DFT results

Task: estimate the BEEF-vdW result for LiNbIrTl in F-43m (remark: without LO-TO splitting).
Answer: highest-frequency Γ mode without LO–TO splitting 420 1/cm

Task: estimate the PET-OMAD-S (machine-learned potential) result for In2SnTe2S3 in P1.
Answer: bulk modulus 13 GPa

Q: What does GGA-PBEsol give for tetragonal Ga$_{4}$NAs$_{2}$Sb in I$\bar{4}$2m, tetragonal (at a pressure of 1.5 GPa)?
A: The lowest zone-centre optic mode frequency (negative when imaginary) is 73.24 1/cm.

Q: What does r²SCAN give for Al3N2P in P3m1?
A: The lowest zone-centre optic mode frequency (negative when imaginary) is 128.7 1/cm.

Q: What does r²SCAN give for trigonal Mg$_{2}$SiO$_{4}$ in P$\bar{3}$m1, trigonal (+2.4% uniaxial strain parallel to [11$\bar{2}$0])?
A: The average volume per atom is 10.5 Å³/atom.
When unstrained Mg2SiO4 (Pnma) is measured, the volume is 10.37 Å³/atom (295 K, diffraction).

Q: What does PET-OMAD-S (machine-learned potential) give for trigonal Ga$_{3}$PAs$_{2}$ in P3m1, trigonal?
A: The average volume per atom is 21.8 Å³/atom.

Q: What does LDA give for rhombohedral BiRbSTe in R3m, rhombohedral?
A: The formation enthalpy is -0.73 eV atom⁻¹.

Q: What does r²SCAN give for tetragonal Ta$_{3}$Ru intermetallic in P4/mmm, tetragonal?
A: The lowest zone-centre optic mode frequency (negative when imaginary) is 117.2 1/cm.

Task: estimate the rVV10 result for CdI2-type HfTe$_{2}$ (at a pressure of 1 GPa).
Answer: lowest zone-centre optic mode frequency (negative when imaginary) 89.04 1/cm

Q: What does r²SCAN give for hexagonal LaCu$_{2}$Ga$_{3}$ intermetallic in P6/mmm, hexagonal (+1.6% equibiaxial strain in (10$\bar{1}$0), other strain components zero)?
A: The lowest zone-centre optic mode frequency (negative when imaginary) is 84.28 1/cm.

Task: estimate the GGA-PBEsol result for tetragonal TaV$_{2}$Mo$_{5}$ intermetallic in I4/mmm, tetragonal.
Answer: elastic stiffness constant C$_{33}$ 446.3 GPa, elastic stiffness constant C$_{44}$ 79.95 GPa, VRH Poisson's ratio 0.324, polycrystalline longitudinal sound velocity 6.040 km/s, transverse wave speed c$_{T}$ in a polycrystalline solid 3.080 km/s and Debye temperature from elastic wave velocities 417.1 K

Q: What does r²SCAN give for tetragonal Pd$_{2}$PtSn intermetallic in P4/mmm, tetragonal (ε$_{biax}$ = -3% in the (001) plane)?
A: The average volume per atom is 15.7 Å³/atom.

Task: estimate the GGA-PBEsol result for Sc3Sb2Se in Immm.
Answer: formation enthalpy -1.22 eV atom⁻¹

Task: estimate the MS0 result for KZnSH in R-3m.
Answer: average volume per atom 19.8 Å³/atom

Task: estimate the HISS result for Ga4AlAs3N2 in C2 (at 4 GPa).
Answer: theoretical minimum direct band gap 2.067 eV

Q: What does r²SCAN give for tetragonal W$_{2}$RuIr intermetallic in I4/mmm, tetragonal?
A: The electron-phonon resistivity at 300 K is 11.5 μΩ cm.

Q: What does HSE06 give for rhombohedral Al$_{5}$In$_{2}$Sb$_{4}$As$_{3}$ in R3m, rhombohedral?
A: The formation enthalpy is -0.35 eV atom⁻¹.

Task: estimate the GGA-PBEsol result for monoclinic Zn$_{3}$Cd$_{3}$S$_{2}$Te$_{4}$ in Cm, monoclinic (ε$_{biax}$ = +0.5% in the (001) plane) (remark: without LO-TO splitting).
Answer: highest-frequency Γ mode without LO–TO splitting 277 1/cm

Q: What does r²SCAN give for rhombohedral ordered CoPSe$_{0.75}$S$_{0.25}$ in R3, rhombohedral?
A: The static dielectric constant is 22.7.

Q: What does PET-MAD-S 1.6 (machine-learned potential) give for tetragonal CsCd$_{4}$Bi$_{3}$ intermetallic in P4/mmm, tetragonal (remark: without LO-TO splitting)?
A: The highest-frequency Γ mode without LO–TO splitting is 129 1/cm.

Q: What does HSEsol give for tetragonal LiZrBi intermetallic in P4/nmm, tetragonal (in the ScZrBi lattice)?
A: The N(E) within ~0.2 eV of E$_{F}$ is 0.607 states/eV per atom.

Q: What does PET-OMAD-S (machine-learned potential) give for orthorhombic platinum silicide PtSi$_{2}$ in Pnnm, orthorhombic?
A: The average volume per atom is 15.8 Å³/atom.

Q: What does r²SCAN give for rhombohedral barium copper silicide Ba$_{2}$CuSi in R3m, rhombohedral?
A: The phonon-limited basal-plane resistivity at room temperature is 44.91 μΩ cm, the c-axis resistivity due to electron-phonon scattering at room temperature is 107.7 μΩ cm, the electron-phonon interaction constant lambda is 0.391 and the electron MFP at room temperature is 7.491 nm.

Q: What does HSE06 give for orthorhombic Al$_{4}$NAs$_{3}$ in Amm2, orthorhombic?
A: The lowest zone-centre optic mode frequency (negative when imaginary) is 66.52 1/cm.

Q: What does GGA-PBEsol give for tetragonal ordered In$_{2}$SnSe$_{0.5}$S$_{0.5}$ in I$\bar{4}$, tetragonal?
A: The average volume per atom is 31.5 Å³/atom.

Q: What does r²SCAN give for monoclinic ordered Sc$_{0.5}$In$_{0.25}$Al$_{0.25}$N in Cm, monoclinic?
A: The formation enthalpy is -1.35 eV atom⁻¹.

Task: estimate the DSH result for orthorhombic ordered Cs$_{0.5}$Rb$_{0.5}$AuSe in Amm2, orthorhombic.
Answer: theoretical band gap 3.47 eV

Q: What does TM give for orthorhombic Mo$_{3}$ZrC$_{2}$N$_{2}$ in Pmmm, orthorhombic (in the ZrNb$_{3}$C$_{2}$N$_{2}$ lattice)?
A: The theoretical band gap is 0.00 eV.

Task: estimate the GGA-PBEsol result for tetragonal potassium silver carbide KAgC$_{2}$ in P4/mmm, tetragonal.
Answer: theoretical band gap 2.24 eV

Task: estimate the LDA result for NaTaOCl4 in C2.
Answer: average volume per atom 20.6 Å³/atom

Task: estimate the r2SCAN+D3(BJ)-ATM result for orthorhombic ordered Mg$_{0.5}$Zn$_{0.5}$Se in Pmc2$_{1}$, orthorhombic.
Answer: hole effective mass m$_{h}$* harmonically averaged over directions 0.458 m0

Task: estimate the MACE-MPA-0 (machine-learned potential) result for monoclinic ordered Mg$_{0.5}$Cd$_{0.25}$Zn$_{0.25}$S in Cm, monoclinic.
Answer: lowest zone-centre optic mode frequency (negative when imaginary) 52.37 1/cm